| Formula | Space group | System | Theory | Remark | Resistivity at 300 K [μΩ cm] | measured |
|---|---|---|---|---|---|---|
| ordered Ta0.5Nb0.5C | P-3m1 | - | DFT (PBEsol) | - | 31 | - |
| HfZr2C3 | I4/mmm | - | DFT (PBEsol) | - | 17 | - |
| AgCuSn2 | P-3m1 | - | DFT (PBEsol) | - | 8 | - |
| AlB2-type NbB2 | P6/mmm | +1% biaxial strain in the (11-20) plane | r2SCAN meta-GGA | - | 11 | unstrained NbB2 (P6/mmm): resistivity = 32 μΩ cm (300 K) |
| Ru2GeTi | P4/mmm | - | DFT (PBEsol) | - | 26 | - |
| Au2CuAl | I-4m2 | - | DFT (PBEsol) | - | 11 | - |
| AlB2-type ZrB2 | P6/mmm | +1.6% uniaxial strain along [11-20], other dimensions held | r2SCAN meta-GGA | - | 6 | unstrained ZrB2 (AlB2 type, P6/mmm): resistivity = 9.2 μΩ cm (293 K) |
| ordered Ta0.5Nb0.5 | Pm-3m | on the lattice of TaMo | r2SCAN meta-GGA | - | 12 | unstrained Ta0.5Nb0.5 (alloy, Im-3m): resistivity = 16.66 μΩ cm (300 K, drawn wire) |
| HfTaCN | P3m1 | - | DFT (PBEsol) | - | 23 | - |
| TaRuGe | P4/nmm | - | DFT (PBEsol) | - | 35 | - |
| fluorite-type CoSi2 | Fm-3m | at 8 GPa | DFT (PBEsol) | - | 8 | CoSi2 (fluorite, Fm-3m) at ambient pressure: resistivity = 15 μΩ cm (298 K, approximate) |
| MoTiN2 | P-6m2 | on the lattice of HfTiN2 | DFT (PBEsol) | doubtful | 74 | - |
| YCu | Pm-3m | - | DFT (PBEsol) | - | 17 | - |
| D022 TaAl3 | - | - | DFT (PBEsol) | doubtful | 24 | resistivity = 141.9 μΩ cm |
| CsCl-type ScRu | - | -1% biaxial strain in the (001) plane | DFT (PBEsol) | doubtful: the k-mesh, or the interpolation on it, may be too coarse | 8 | - |
| rock-salt TiN | Fm-3m | -1.2% uniaxial strain along [110] | DFT (PBEsol) | - | 14 | unstrained TiN (Fm-3m): resistivity = 25 μΩ cm (bulk) |
| alpha-Sc | - | -4.5% uniaxial strain along [0001], other dimensions held | DFT (PBEsol) | - | 34 | unstrained Sc (hcp, P63/mmc): resistivity = 61 μΩ cm |
| TiTaCN | P3m1 | on the lattice of ZrTaCN | r2SCAN meta-GGA | - | 52 | - |
| rock-salt LaSb | Fm-3m | - | DFT (PBEsol) | doubtful | 38 | - |
| face-centered cubic K | - | - | r2SCAN meta-GGA | - | 3 | K (Im-3m): resistivity = 7.19 μΩ cm (293 K) |
| hexagonal MoP | - | +1.5% uniaxial strain along [1-100] | DFT (PBEsol) | - | 10 | - |
| purple plague (AuAl2) | Fm-3m | - | r2SCAN meta-GGA | - | 6 | resistivity = 8 μΩ cm |
| rock-salt TaC | Fm-3m | +1% biaxial strain in the (001) plane | DFT (PBEsol) | - | 17 | unstrained TaC (fcc, Fm-3m): resistivity = 30 μΩ cm (pyrolytic deposit) |
| AuGa2 | Fm-3m | - | DFT (PBEsol) | - | 10 | resistivity = 12.9 μΩ cm (293 K, quoted from Jan and Pearson) |